DFT results

Compound; Space group; Case; Method; Remark; Result; measured
monoclinic cesium dihydrogen phosphate; No. 11; -; HSE06+D3; -; average volume per atom 14 Å³ per atom; volume 14.67 Å³/atom (diffraction)
perovskite KTO; -; -; HSEsol; without LO-TO splitting; highest Γ-point phonon frequency 546 cm^-1; highest zone-centre phonon 838 cm⁻¹ (cubic perovskite, 295 K, infrared reflectance)
alpha-bismuth triborate; No. 5; -; rVV10, Reuss's bound, as under hydrostatic pressure; -; bulk modulus B 23 GPa; bulk modulus 38 GPa (high-pressure powder XRD)
europium(II,III) sulfide; No. 220; -; PBE0; -; average volume per atom 22 Å³ per atom; volume 20.52 Å³/atom (diffraction)
ZrSiS; P4/nmm; -; r²SCAN+D4; -; ΔEf -1.4 eV/atom; -
CeRhAs; Pnma; -; revPBE; -; ΔEf -1.1 eV/atom; -
alpha-tin; -; -; DFT-HSE06; -; "zone-center TO phonon frequency 194 cm^-1; ωLO(Γ) 194 cm^-1"; zone-centre TO phonon 197 cm⁻¹ (α-Sn, diamond structure, degenerate with LO), zone-centre LO phonon 200 cm⁻¹ (298 K, semiconducting form)
BaLa2In2Se7 (barium lanthanum indium selenide); No. 55; after r2SCAN+rVV10 structural relaxation; TASK; -; calculated Eg^dir 1.78 eV; -
chalcopyrite AgFeSe2; I-42d; -; revTPSS; -; ΔEf 0.0 eV/atom; -
NaCl-type rubidium iodide; -; after r2SCAN+rVV10 structural relaxation; diffusion Monte Carlo; -; cohesive energy E_coh 2.85 eV/atom; cohesive energy 123.6 kcal/mol
bixbyite lanthana; -; -; r²SCANh; -; calculated energy band gap 4.7 eV; La2O3 (C-form, Ia-3): optical gap 5.6 eV (film, onset of strong absorption, UV absorption edge)
CrB-type yttrium monosilicide; No. 63; -; revTPSS; -; average volume per atom 21 Å³ per atom; -
cubic BaF2; Fm-3m; -; vdW-DF-cx; -; average volume per atom 20 Å³ per atom; volume 19.86 Å³/atom (diffraction)
holmium nitride; No. 225; -; vdW-DF2; -; average volume per atom 15 Å³ per atom; volume 14.44 Å³/atom (diffraction)
Heusler Ru2MnGa; -; -; AM05; -; Mn spin moment 2.49 Bohr magnetons; -
Na3Sn2ClF6; No. 167; at the r2SCAN geometry; G₀W₀@r²SCAN; -; calculated energy band gap 5.8 eV; band gap 3.88 eV (UV-vis-NIR diffuse reflectance)